First-principles data

ordered Ga$_{1.5}$Al$_{0.5}$NP in R3m, No. 160, point defect C$_{N}$ (next to 4 Ga), with 25% carbon | HSE | electronic DOS in a window of about ±0.4 eV centered on the Fermi energy 0.123 states/eV per atom
HfZr$_{4}$Ag in P4/mmm, No. 123, neutral point defect C$_{i}$, 24-atom supercell, elemental reference states | LDA (remark: doubtful: it includes the strain energy of another functional's geometry) | defect formation energy -1.9 eV
ScCuGa2 in Cmcm | GGA-PBEsol | electronic DOS in a window of about ±0.2 eV centered on the Fermi energy 0.427 states/eV per atom | G$_{H}$ 60.36 GPa | Young's modulus (Voigt–Reuss–Hill average) 152.1 GPa | Poisson's ratio (Voigt–Reuss–Hill average) 0.260 | longitudinal wave speed c$_{L}$ in a polycrystal 5.310 km s⁻¹ | isotropic aggregate V$_{S}$ 3.023 km s⁻¹
La$_{5}$Ir$_{2}$Zn$_{5}$, (100)-oriented film, approximately 12 Å thick, indexed in the unit cell of the ordered structure | SG4 | work function φ 2.5 eV
Sr$_{4}$Ni$_{4}$SbAs$_{3}$N$_{2}$ in P1, No. 1 | HSE | calculated band gap 0.0 eV
WC-type HfS in P-6m2 | GGA-PBEsol | electronic DOS in a window of about ±0.4 eV centered on the Fermi energy 0.116 states/eV per atom
La$_{3}$Mn$_{2}$Sb$_{3}$O$_{14}$ in R$\bar{3}$m, No. 166 | GGA-PBEsol | largest local spin magnetic moment μ$_{spin}$ 4.419 μ_B
Co$_{4}$PdNi(11$\bar{2}$0) surface in P3m1, No. 156, 5.1 Å thick layer | PET-OMat-S (machine-learned potential) | specific surface energy 2.2 J m-2
Ti$_{5}$Fe$_{4}$Rh(110) surface in P4/mmm, No. 123, 8.3 Å thick layer | GGA-PBEsol | magnetic moment per atom 0.0 μB per atom
L12 TiAl$_{3}$, point defect Zn$_{Al}$, 1-in-24 replacement | LDA | electronic DOS in a window of about ±0.4 eV centered on the Fermi energy 0.536 states/eV per atom
Sr$_{2}$SnO$_{4}$ in P4$_{2}$/ncm, No. 138, point defect Ir$_{Sr}$, 1-in-8 replacement | CAM-B3LYP (remark: doubtful) | calculated maximum gap around the Fermi energy 4.968 eV [observed: undoped Sr2SnO4 (Cmce): optical gap = 4.6 eV (roughly, at an unstated temperature, by optical absorption)]
21R-SiC, point defect Se$_{Si}$ (site 1 of 7), with 3.57% selenium | optB88-vdW (remark: doubtful) | calculated maximum gap around the Fermi energy 0.759 eV [observed: undoped SiC (21R, R3m): band gap = 2.86 eV (4.2 K, indirect, exciton gap (exciton binding energy not added))]
CsRbAuCl(11$\bar{2}$0) surface in R3m, No. 160, 9.6 Å thick layer | r²SCAN | calculated minimum direct energy gap 3.168 eV
Pt$_{3}$Pd$_{3}$GeSi$_{2}$ in P3, No. 143, neutral point defect Ge$_{Pt}$, 27-atom simulation cell | HSE | electronic DOS in a window of about ±0.4 eV centered on the Fermi energy 0.203 states/eV per atom
NiCuTe(001) surface in P4/nmm, No. 129, 17.3 Å thick layer | rVV10 | electronic DOS in a window of about ±0.2 eV centered on the Fermi energy 0.574 states/eV per atom
IrSn in P$\bar{3}$m1, No. 164, vanadium dopant on a tin site, 1-in-18 replacement | LDA | electronic DOS in a window of about ±0.4 eV centered on the Fermi energy 0.427 states/eV per atom